DFT results

According to r2SCAN meta-GGA, TaWMo2C4 in #156 has a unit cell dimension a of 2.945 Å and a c-axis lattice parameter of 11.37 Å.

According to MACE-MPA-0 (machine-learned potential), In3AlGa3P2As5 in #8 has a bulk elastic modulus of 63 GPa.

According to AM05, the (001) face of Ti3CoSi2 in #58 (11.2 Å thick layer) has a calculated band gap E_g of 0.00 eV.

At the BEEF-vdW level, a Mo_Cr center in CrPd9Ag2 in #123 (site fraction 1/4) (remark: not the ground state; doubtful: it includes the strain energy of another functional's geometry) shows a substitution energy of -0.36 eV.

At the PBEsol+D3 level, Zn4SbP3I4 in #8 shows a volume of 27.6 A^3/atom.

According to DFT (PBEsol), Mg substituting for Ni in NiSi2 in Fm-3m (1 in 16) (remark: doubtful) has a DOS within ~0.4 eV of E_F of 0.325 states/eV per atom.

According to r2SCAN meta-GGA, a Na_Pd center (site 1 of 3) in vysotskite (PdS) in #84 (x_Na = 12.5%) has a net spin magnetisation per cell of 0.903 μB and a largest local spin magnetic moment μ_spin of 0.213 μB.

At the HSE06 hybrid DFT level, a neutral V_S center (site 2 of 2) in Zn7S4Se3 in #146 (pure-element reservoirs, 28-atom supercell) shows a formation energy E_f of 4.00 eV.

At the HSE06 hybrid DFT level, the (100) face of Ca3Ag2Zn in #65 (5.1 Å thick layer) shows a calculated band gap E_g of 0.00 eV.

At the r2SCAN meta-GGA level, the (001) face of Ba2Ag2S2Se in #12 (17.8 Å thick layer) shows an ionization energy of 4.48 eV.

According to HSE06 hybrid DFT, TiMoC in R3m has a DOS within ~0.4 eV of E_F of 0.486 states/eV per atom.

According to DFT-LDA, a neutral Sn_Se center (site 1 of 8) in Sn2Pt3S2Se8 in #156 (cell size N_atoms = 45) has a DOS within ~0.4 eV of E_F of 0.234 states/eV per atom.

According to r2SCAN meta-GGA, NbVMoSi in Ama2 has a volume of 14.6 A^3/atom.

According to r2SCAN meta-GGA, a neutral V_Mg center in Ba2SrMgO in #123 (cell size N_atoms = 30) has a DOS within ~0.4 eV of E_F of 0.741 states/eV per atom.

According to r2SCAN meta-GGA, the (11-20) face of 3R-ScCuO2 (8.0 Å thick layer) has an EA of 1.68 eV.

At the r2SCAN meta-GGA level, vanadium replacing Nb in NbRh2Pt in #123 (site fraction 1/8) shows a substitution energy of 0.87 eV.

According to EAM (force field), Co2Ni7PtPd2 in I4mm has a shear modulus (VRH average) of 60.98 GPa, an E_VRH of 163.4 GPa, a highest Γ-point phonon frequency of the simulation cell of 293.4 cm-1, a Poisson's ratio (Hill) of 0.340, a longitudinal sound velocity v_l (polycrystalline) of 4.798 km/s and a v_t (polycrystal) of 2.365 km/s.

When Ir (Fm-3m) is measured, the volume is 14.15 Å³/atom (diffraction). According to DFT (PBEsol), Ir has a volume of 14.0 A^3/atom.

At the r2SCAN meta-GGA level, the (110) surface of Ga3PAs2 in C2221 (5.3 Å film) (remark: doubtful: the cells may differ in a second way, such as a distortion that only some of them made, so their differences needn't come from the stated change) shows a surface energy γ of 0.98 J/m2.

According to HSE06+D3(BJ), InSe2 in #12 has a calculated band gap E_g of 0.92 eV.

At the HSE06 hybrid DFT level, a Pt_Pd center (9-fold site) in BaPd5Ga2 in #71 (site fraction 1/20) shows a DOS within ~0.4 eV of E_F of 0.246 states/eV per atom.

At the DFT-LDA level, a (110) film of YSi2 (about 8 Å thick, with Lu for the outermost Y) shows a DOS within ~0.2 eV of E_F of 0.452 states/eV per atom.

According to r2SCAN meta-GGA, a Ga_Si center (next to 4 Hf and 4 Si) in HfSi2 in #15 (site fraction 1/20) has a DOS within ~0.4 eV of E_F of 0.200 states/eV per atom.

At the r2SCAN meta-GGA level, Cu substituting for Ge in hexagonal Mn3Ge in P63/mmc (1 in 6) shows a unit cell dimension a of 5.475 Å, a c-axis lattice parameter of 4.408 Å, a doped-site bond distance d_avg, averaged over the 12 nearest neighbours of 2.713 Å and a relative change in mean atomic volume of 1.720 %.